Simulation summary

Task: estimate the PBE result for TiTaCo6 in P4/mmm.
Answer: cell volume per atom 11.9 Å3/atom

Q: What does PET-OMat-S+D3(BJ) (machine-learned potential) give for CdZnCl4 in P2/m?
A: The cell volume per atom is 23.3 Å3/atom.

Task: estimate the LDA result for monoclinic WTi$_{5}$C$_{6}$ in C2/m.
Answer: cell volume per atom 9.7 Å3/atom

Task: estimate the PET-OMat-S (machine-learned potential) result for orthorhombic ScNiSi in Pnma.
Answer: cell volume per atom 14.9 Å3/atom
Experimentally, ScNiSi (Pnma) has a volume of 14.81 Å³/atom (diffraction).